Calculated properties

Crystal	Symmetry	Case	Theory	Remark	Mean atomic volume [Å^3/atom]	observed
CsRbK2Ca4As4	No. 107	-	DFT-r2SCAN	-	34.9	-
BaTeWO6	No. 143	-	DFT-HSE06	-	16.6	-
orthorhombic BaSi2	Pnma	-	DFT-PBEsol	-	28.0	volume 29.03 Å³/atom (diffraction)
Pb3Zn3Se4Te2	No. 156	-	DFT-PBEsol	-	31.4	-
lead gallium tantalum oxide (Pb4GaTaO8)	No. 65	at a pressure of 2 GPa	DFT-PBEsol	-	14.0	-
Mo	No. 229	under uniaxial strain of +2.4% in the [001] direction	AM05	-	15.5	unstrained Mo (Im-3m): volume 15.58 Å³/atom (diffraction)
lanthanum ruthenium germanide (La3Ru2Ge3)	No. 12	ε_biax = -2% in the (010) plane	DFT-PBEsol	-	21.9	-
γ-TiAl	-	under uniaxial strain of +0.75% in the [110] direction	MACE-MPA-0 (machine-learned potential)	-	16.2	-
intermetallic Cu2Ni	No. 63	-	DFT-r2SCAN	-	11.0	-
sodium indium aluminum selenide (Na2InAlSe4)	No. 82	-	vdW-DF3-opt2	-	28.1	-
barium lead gold arsenide (BaPbAu2As2)	No. 164	ε_biax = +0.8% in the (11-20) plane	PET-OMAD-S (machine-learned potential)	-	25.0	-
L12 YPd3	Pm-3m	-	DFT-r2SCAN	-	17.2	volume 16.74 Å³/atom (diffraction)
C10H12N2O4	P-1	-	BEEF-vdW	-	9.8	volume 9.23 Å³/atom (294 K, diffraction)
intermetallic Ni7Zn3	No. 12	-	BEEF-vdW	-	11.8	-
BiTe2Cl4	P-1	-	PET-OMat-S+D3(BJ) (machine-learned potential)	-	32.5	-
intermetallic CrAu4Mg3	No. 139	-	BEEF-vdW	not the ground state	18.3	-
manganese iron cobalt germanide (MnFe5CoGe)	No. 10	P2/m chemical order, 32% hetero-pairs	SevenNet-0 (machine-learned potential)	-	11.7	-
intermetallic NpNi2	No. 166	under uniaxial strain of +1.5% in the [0001] direction	DFT-PBEsol	-	13.9	unstrained NpNi2 (Fd-3m): volume 14.90 Å³/atom (diffraction)
La6YSe8	Fm-3m	-	DFT (LDA)	-	28.2	-
FeSbTe	No. 14	under uniaxial strain of +1.5% in the [100] direction	DFT-HSE06	-	20.1	-
cubic AlN	No. 216	at a pressure of 12 GPa	DFT (LDA)	-	9.7	AlN (P63mc) at ambient pressure: volume 10.43 Å³/atom (diffraction)
FeSnPb	Ima2	spins alternating (100) planes	DFT-r2SCAN	-	21.4	-
strontium tungsten oxide (Sr3WO6)	No. 225	at a pressure of 3 GPa	PET-MAD-S 1.6 (machine-learned potential)	-	14.9	-
Pt6Te5S	No. 155	-	DFT (LDA)	-	20.1	-